{"compound": "Co₃MnPd₂", "space_group": "C2/m, #12", "method": "HISS", "mean atomic volume [Å³ per atom]": 14.2}
{"compound": "ordered MgSb₀.₅As₁.₅", "space_group": "Cmc2₁, #36", "method": "r²SCAN", "mean atomic volume [Å³ per atom]": 27.6}
{"compound": "SrTlO6I", "space_group": "P312", "method": "r²SCAN", "mean atomic volume [Å³ per atom]": 15.3}
{"compound": "F₆Li₂MoNa", "space_group": "R3̄, #148", "method": "PBEsol", "mean atomic volume [Å³ per atom]": 12.0}
{"compound": "MoNbSe₄", "space_group": "Pmma, #51", "method": "rVV10", "mean atomic volume [Å³ per atom]": 22.0}
{"compound": "AgInSn", "space_group": "P4mm", "system": "at 4 GPa", "method": "PBEsol", "mean atomic volume [Å³ per atom]": 21.2}
{"compound": "Mg₃Si₂Zn₄", "space_group": "P6̄2m, #189", "method": "PET-OMAD-S (machine-learned potential)", "mean atomic volume [Å³ per atom]": 16.5}
{"compound": "Al₃Hf₃PdRh₂", "space_group": "P6̄2m, #189", "method": "r²SCAN", "mean atomic volume [Å³ per atom]": 16.9}
{"compound": "BC8 silicon", "system": "-1.5% uniaxial deformation along [110]", "expt.": "unstrained Si (Ia-3): volume 18.26 Å³/atom (diffraction)", "method": "LDA", "mean atomic volume [Å³ per atom]": 17.6}
{"compound": "CoFe₇", "space_group": "Fm3̄m, #225", "method": "PBEsol", "remark": "doubtful", "mean atomic volume [Å³ per atom]": 10.0}
{"compound": "Cd3Mg2Se3TeS", "space_group": "Cm", "method": "HSE06", "mean atomic volume [Å³ per atom]": 28.2}
{"compound": "Cr₅Ru₃", "space_group": "Cmmm, #65", "method": "MACE-MPA-0 (machine-learned potential)", "mean atomic volume [Å³ per atom]": 12.8}